orthorhombic FeSe (Cmme) (biaxial ε∥ = -0.75%, (001) plane) was studied in rVV10, where its lattice constant a equals 5.178 Å, its lattice constant b equals 5.251 Å, its lattice constant c equals 5.655 Å, its density equals 5.824 g/cm³, its mean distance to the nearest neighbour equals 2.374 Å and its shortest distance from Fe to its first shell of neighbours equals 2.374 Å. Experimentally, FeSe (Cmme) has a = 5.309, b = 5.331, c = 5.487 Å (50 K, neutron powder diffraction, on the paper's own axes). Experimentally, unstrained FeSe (P4/nmm) has a density of 6.7 g/cm³ (300 K).